We ran r²SCAN on orthorhombic Mg5ZnO6 (space group Cmmm) (12 GPa) and found that its computed smallest direct gap is 5.295 eV. We ran GGA-PBEsol on AlIn2GaAs4 (space group P-42m) (remark: doubtful: the gap is so narrow that the bands may be inverted) and found that its hole mass (harmonic mean over directions) is 0.051 m_e. When monoclinic ordered Mg0.375Zn0.625O (space group Cm) (biaxially strained by -1.5% in the (100) plane) is calculated with GGA-PBEsol, the lattice constant a is 11.87 Å, the lattice constant b is 3.212 Å, the lattice constant c is 11.10 Å, the density is 4.688 g/cm³, the mean distance to the nearest neighbour is 1.960 Å and the shortest distance from Zn to its first shell of neighbours is 1.956 Å. When rhombohedral V7Fe6 (space group R-3m) (at the lattice parameters of Ta7Fe6) is calculated with GGA-PBEsol (remark: doubtful), the mean distance to the nearest neighbour is 2.532 Å and the mean distance from the V site to its first shell of neighbours is 2.832 Å. When hexagonal InVC2 (space group P63mc) is calculated with GGA-PBEsol, the mean electron mass is 0.93 electron masses. When ZnZrI6 (space group R3) is calculated with PBE+D3(BJ), the energy of formation is -1.06 eV per atom. We ran r2SCAN+D3(BJ) on trigonal Zr2SSe2Te (space group P3m1) and found that its volume is 26.2 Å³ per atom. We ran RPBE on hexagonal IrCuAl6 (space group P-6m2) (6 GPa) and found that its density of states within about 0.2 eV of the Fermi level is 0.320 states/eV per atom. We ran GGA-PBEsol on rhombohedral ordered Si0.5Ge0.25Sn0.25 (space group R3m) and found that its energy of formation is 0.11 eV per atom. When half-Heusler TiCoSb (space group F-43m) (-1.2% uniaxial strain along [110]) is calculated with GGA-PBEsol, the energy relative to the unstrained cell is 1.494 meV/atom and the uniaxial stress, positive in tension is -2.441 GPa. When MoNbS2Se2 (space group P3m1) is calculated with GFN1-xTB (tight binding), the volume is 17.6 Å³ per atom. We ran GGA-PBEsol on Sc2NbSbO8 (space group Cm) and found that its elastic Debye temperature is 480.4 K and its hole mass (harmonic mean over directions) is 6.609 m_e. When orthorhombic BaSrHf2O6 (space group Pmm2) (uniaxial strain ε = +1.2% along [001]) is calculated with PET-OMAD-S (machine-learned potential), the energy relative to the unstrained cell is 1.348 meV/atom and the uniaxial stress, positive in tension is 2.544 GPa. When a nanosheet of SrPbPI is calculated with GGA-PBEsol, the computed band gap is 1.12 eV. When trigonal KZnLaH6 (space group P3m1) is calculated with revPBE, the mean electron mass is 0.63 electron masses. We ran DFT-LDA on orthorhombic SnHgSTe (space group Pmn21) and found that its volume is 28.2 Å³ per atom. We ran SCAN on hexagonal YAgGe (space group P-62m) (under uniaxial strain of -3% in the [11-20] direction, other dimensions fixed) (remark: doubtful: the k-mesh, or the interpolation on it, may be too coarse) and found that its density of states within about 0.2 eV of the Fermi level is 0.122 states/eV per atom. We ran PET-OMat-S (machine-learned potential) on rhombohedral K4BeP2 (space group R-3m) and found that its volume is 32.7 Å³ per atom. When it is measured, the volume is 32.36 Å³/atom (diffraction). When tetragonal ordered Sn0.5Ge0.5 (space group I-4m2) (uniaxial strain ε = +2.4% along [110]) is calculated with GFN1-xTB (tight binding), the volume is 20.2 Å³ per atom. When tetragonal HfRuN2 (space group P4/mmm) is calculated with rSCAN (remark: doubtful: it includes the strain energy of another functional's geometry), the energy of formation is -0.83 eV per atom. When trigonal ZrCl3 (space group P-31m) is calculated with vdW-DF-C09, the density of states at the Fermi level is 0.852 states/eV per atom. We ran PET-OMat-S (machine-learned potential) on monoclinic In2GaAs2Sb (space group Cm) (biaxially strained by +0.8% in the (100) plane) and found that its energy relative to the unstrained cell is 1.148 meV/atom and its mean in-plane stress, positive in tension is 0.758 GPa. When tetragonal Zr2PdNi (space group P4/mmm) is calculated with EAM (force field) (remark: doubtful: it relaxed to a cell whose proportions differ from the given one's by over 8%), the bulk modulus is 136 GPa. We ran MACE-MPA-0 (machine-learned potential) on tetragonal La2ReO5 (space group P4/n) and found that its volume is 14.9 Å³ per atom.